First-principles data

Calculations on Zr₂CS₂ (I4/mmm, #139) with r2SCAN+D3(BJ) yield a volume of 21 Å³/atom.

Calculations on Fe₂SSe (P4/nmm, #129) ((001) biaxial strain, ε∥ = +3%, ε⊥ = 0) with PW91 (remark: doubtful) yield a density of states within about 0.2 eV of the Fermi level of 0.633 states/eV per atom.

Calculations on LiAg3Cl4 (P-43m) with GFN1-xTB (tight binding) yield a volume of 25 Å³/atom.

With DFT (PBE), we obtain for SiGe (P3m1) (+1.6% biaxial strain in the (0001) plane) a lattice constant a of 4.025 Å, a lattice constant c of 12.92 Å, a density of 3.690 g/cm³, a mean distance to the nearest neighbour of 2.425 Å, a shortest distance from Ge to its first shell of neighbours of 2.430 Å and a longest distance from Ge to its first shell of neighbours of 2.508 Å.

Calculations on IrRh (Pmm2, #25) with DFT (r2SCAN) yield a density of 17.48 g/cm³, a mean distance to the nearest neighbour of 2.688 Å, a lattice constant a of 2.707 Å, a lattice constant b of 3.831 Å and a lattice constant c of 8.109 Å.

With WC, we obtain for ZnO (zinc oxide) ((112̄0) plane strained biaxially by +3%) a computed band gap of 0.4 eV. In experiments on unstrained ZnO (P63mc), the band gap is 3.2 eV (300 K).

Calculations on WMoAgAl₅ (P4/mmm, #123) ((100) plane strained biaxially by +3.6%) with DFT (LDA) yield a density of states within about 0.2 eV of the Fermi level of 0.239 states/eV per atom, an energy relative to the unstrained cell of 24.90 meV/atom and a mean in-plane stress, positive in tension of 6.909 GPa.

Calculations on Na₂Te (sodium telluride) (Fm3̄m, #225) with DFT (PBE) yield a volume of 33 Å³/atom. Measurements on it find a volume of 32.60 Å³/atom (diffraction).

Calculations on Zr₅SiN₈ (R3̄m, #166) with PET-MAD-S 1.6 (machine-learned potential) yield a shear modulus (Hill average) of 85.03 GPa, a Young's modulus (Hill average) of 224.5 GPa, an elastic constant C11 of 386.1 GPa, an elastic constant C12 of 147.6 GPa, an elastic constant C13 of 124.1 GPa and an elastic constant C33 of 321.4 GPa.

With rev-vdW-DF2, we obtain for LiFeS₂ (P3̄m1, #164) a net magnetic moment of 0.3 μB/atom.

With DFT (PBEsol), we obtain for Pb2TiSnO6 (P4mm) (+3.6% biaxial strain in the (110) plane) a computed band gap of 1.4 eV.

With DFT (LDA), we obtain for TaW₃O₈ (Pmmm, #47) ((100) plane strained biaxially by -0.75%) a density of states within about 0.4 eV of the Fermi level of 0.399 states/eV per atom.

Calculations on Co₄NiSi₁₀ (Immm, #71) with AM05 (remark: doubtful: it includes the strain energy of another functional's geometry) yield a formation energy of -0.6 eV/atom.

With PBE0@PBE, we obtain for HGaO₂ (Pmn2₁, #31) (using the HAlO₂ cell parameters) a computed smallest direct gap of 6.671 eV. Measurements on HGaO2 (α, orthorhombic, Pnma) find an optical gap of 5.27 eV (direct allowed, sol-gel film on quartz annealed at 300 C, UV-VIS absorption).

With DFT (PBEsol), we obtain for LiHF₂ (lithium bifluoride) (R3̄m, #166) a density of 2.270 g/cm³, a mean distance to the nearest neighbour of 1.361 Å, a lattice constant a of 2.975 Å, a lattice constant c of 13.15 Å and a mean distance from the Li site to its 6 nearest neighbours of 2.013 Å. As measured, it has a density of 2.22 g/cm³ and a = 3.003, c = 13.186 Å (CsCl2I type).

With PET-OMAD-S+D3(BJ) (machine-learned potential), we obtain for Al₂TeSe (R3m, #160) a bulk modulus of 34 GPa.

With PET-MAD-S 1.6 (machine-learned potential), we obtain for Hg₂PF (R3m, #160) a formation energy of -0.4 eV/atom.

With DFT (PBE), we obtain for IrPtSi2 (Pmn21) a density of states within about 0.2 eV of the Fermi level of 0.135 states/eV per atom.

Calculations on HfZr₂NbO₈ (C222, #21) with DFT (PBEsol) yield a density of 5.840 g/cm³, a mean distance to the nearest neighbour of 2.044 Å, a lattice constant a of 5.648 Å, a lattice constant b of 10.38 Å, a lattice constant c of 5.641 Å and a mean distance from the Nb site to its 6 nearest neighbours of 2.034 Å.

Calculations on InTaN2O (C2/m) with HSE06@PBE yield a computed band gap of 1.8 eV.

With DFT (PBE), we obtain for Hf₂Au (I4/mmm, #139) ((001) plane strained biaxially by -1.5%) a density of states within about 0.2 eV of the Fermi level of 0.367 states/eV per atom, a mean Fermi velocity of 5.055 10⁵ m/s, an energy relative to the unstrained cell of 4.452 meV/atom and a mean in-plane stress, positive in tension of -2.354 GPa.

With DFT (PBEsol), we obtain for TiRuCo₂Si₈ (P2/m, #10) (under an applied pressure of 4 GPa) a volume of 14 Å³/atom.

Calculations on Ca₂GeO₄ (calcium orthogermanate) (P6₃mc, #186) with MACE-MPA-0 (machine-learned potential) yield an energy relative to the P21/c structure of 266.7 meV/atom.

With DFT (PBE), we obtain for KNaH₂S₂ (Pm, #6) a mean electron effective mass of 0.39 m_e.

Calculations on W6CdSiSe6 (P-6) with GFN1-xTB (tight binding) yield a density of states within about 0.4 eV of the Fermi level of 0.113 states/eV per atom.

With PET-OMat-S (machine-learned potential), we obtain for a sheet of Fe2AsI (-0.5% uniaxial strain in its plane, at right angles to a shortest lattice vector) an energy relative to the unstrained cell of 0.081 meV/atom and a uniaxial stress, positive in tension of -0.160 N/m.

With DFT (LDA), we obtain for GeOHCl (Pmm2, #25) (remark: doubtful: it includes the strain energy of another functional's geometry) a formation energy of -1.0 eV/atom.

Calculations on Hg6S2SeTe3 (Cm) (-1% biaxial strain in the (001) plane) with DFT (LDA) yield a volume of 29 Å³/atom.

Calculations on Ta₂VC₃ (I4/mmm, #139) ((001) plane strained biaxially by +0.75%) with DFT (r2SCAN) yield a strain normal to the (001) plane of -0.309 %.

With DFT (LDA), we obtain for a sheet of Nb2Se3Te a density of states within about 0.2 eV of the Fermi level of 0.876 states/eV per atom.

Calculations on Ni₃Pt (Imm2, #44) with DFT (PBE) yield a net magnetic moment of 0.6 μB/atom. As measured, Ni0.75Pt0.25 (alloy) has a saturation moment per atom of 0.44 μB.

Calculations on Ca₂SiO₄ (dicalcium silicate) (P2₁/c, #14) with DFT (PBEsol) yield an elastic Debye temperature of 526.0 K.